Compound, Symmetry, System, Functional, Remark, Result, measured
CsC4N3, P-1, -, mTASK, doubtful, hole mass (harmonic mean over directions) 4.890 m_e, -
FeCoB, Ima2, -, HSEsol, -, volume 9 Å³ per atom, -
Mg3Au3Ge, R-3m, -, DFT-r2SCAN, -, energy of formation -0.3 eV per atom, -
Ba4Zn, I4/mmm, -, DFT-HSE06, -, volume 54 Å³ per atom, -
Cu2SnSb2, R-3m, -, DFT-PBEsol, -, density of states within about 0.2 eV of the Fermi level 0.481 states/eV per atom, -
RbCoF6, R-3m, fixed RbIrF6 cell, DFT-r2SCAN, -, lowest optical phonon at the zone centre (negative if imaginary) -72.76 cm⁻¹, -
AgCuHgSnS4, I-4, -, PBE0, -, computed smallest direct gap 1.495 eV, -
ScTa2Ru3, P4/mmm, fixed LaTa2Ru3 cell, PBEsol+SOC, -, density of states within about 0.2 eV of the Fermi level 0.709 states/eV per atom, -
ZrIrSb, F-43m, fixed ZrIrBi cell, DFT-HSE06, -, computed smallest direct gap 1.922 eV, "unstrained ZrIrSb (F-43m): smallest direct gap 1.9 eV (powder, diffuse reflectance)"
InAl3P2Bi2, Amm2, -, DFT-HSE06, -, hole mass (harmonic mean over directions) 0.210 m_e; shear modulus (Hill average) 32.45 GPa; Young's modulus (Hill average) 82.39 GPa; highest zone-centre vibration of the computed cell 374.3 cm⁻¹; Poisson's ratio (Hill average) 0.269; longitudinal speed of sound in a polycrystal 4.446 km/s, -
Na2PbZnF6, Fm-3m, -, optB88-vdW, -, volume 17 Å³ per atom, -
Y2Zn6Ga, P-3m1, -, DFT-HSE06, -, density of states within about 0.2 eV of the Fermi level 0.471 states/eV per atom, -